DFT results

BaCuO₂ (Cmmm), under uniaxial strain of -0.8% in the [010] direction | DFT-r2SCAN | unit cell dimension a: 5.679 angstrom | unit-cell parameter b: 11.48 angstrom | c lattice constant: 3.731 angstrom | ρ_calc: 6.360 g/cm3 | average nearest-neighbour interatomic distance: 2.143 angstrom | distance from barium to the closest atom in its first coordination shell: 2.679 angstrom
HfSn₂ (Cmcm) | DFT-r2SCAN | unit cell dimension a: 4.127 angstrom | unit-cell parameter b: 15.67 angstrom | c lattice constant: 4.202 angstrom | ρ_calc: 10.16 g/cm3 | average nearest-neighbour interatomic distance: 2.969 angstrom | distance from hafnium to the closest atom in its first coordination shell: 3.001 angstrom
Mn₂Ir₂Co₂GaSi (P4̄m2) | DFT-PBEsol | unit cell dimension a: 4.106 angstrom | c lattice constant: 5.853 angstrom | ρ_calc: 11.95 g/cm3 | average nearest-neighbour interatomic distance: 2.502 angstrom
Al₃B₄P₅As₂ (Imm2), (010) in-plane biaxial strain of -1.5% | DFT-r2SCAN | unit cell dimension a: 3.438 angstrom | unit-cell parameter b: 3.528 angstrom | c lattice constant: 35.53 angstrom | ρ_calc: 3.305 g/cm3 | average nearest-neighbour interatomic distance: 2.128 angstrom | distance from aluminum to the closest atom in its first coordination shell: 2.274 angstrom
Sc₆WO₁₂ (R3̄), (0001) in-plane biaxial strain of +2.4% | DFT-HSE06 | unit cell dimension a: 9.479 angstrom | c lattice constant: 8.596 angstrom | ρ_calc: 4.808 g/cm3 | average nearest-neighbour interatomic distance: 2.020 angstrom | distance from oxygen to the closest atom in its first coordination shell: 1.924 angstrom | longest O bond length in the first coordination shell: 2.266 angstrom; vs experimental value: unstrained Sc6WO12 (R-3): a = 9.21, c = 8.73 Å
LaCoH₅ (Immm), 6 GPa | DFT-r2SCAN | unit cell dimension a: 3.737 angstrom | unit-cell parameter b: 4.749 angstrom | c lattice constant: 6.537 angstrom | ρ_calc: 5.809 g/cm3 | average nearest-neighbour interatomic distance: 1.701 angstrom | distance from hydrogen to the closest atom in its first coordination shell: 1.533 angstrom
C₁₀H₁₀Br₂N₂ (P1̄), 3 GPa | rVV10 | unit cell dimension a: 6.521 angstrom | unit-cell parameter b: 6.690 angstrom | c lattice constant: 6.733 angstrom | ρ_calc: 2.208 g/cm3 | average nearest-neighbour interatomic distance: 1.195 angstrom | distance from carbon to the closest atom in its first coordination shell: 1.083 angstrom; vs experimental value: C10H10Br2N2 (P-1): a = 4.897, b = 7.654, c = 7.971 Å (single crystal, 293 K, single-crystal X-ray diffraction, on the paper's own axes)
Ir₃B₂ (Imma), under uniaxial strain of -1.5% in the [001] direction | DFT-r2SCAN | unit cell dimension a: 2.856 angstrom | unit-cell parameter b: 5.737 angstrom | c lattice constant: 14.30 angstrom | ρ_calc: 16.96 g/cm3 | average nearest-neighbour interatomic distance: 2.110 angstrom | distance from iridium to the closest atom in its first coordination shell: 2.060 angstrom